First-principles data

[rVV10] alpha-magnesium hydride (space group P4₂/mnm, #136): volume = 10.2 Å³/atom [lab value: volume 10.27 Å³/atom (diffraction)]
[r²SCAN] CuPbAsS₃ (space group Pmn2₁, #31): lattice constant a = 7.615 Å, lattice constant b = 8.148 Å, lattice constant c = 8.954 Å [lab value: a = 7.634 Å (X-ray back-reflection, on the paper's own axes)]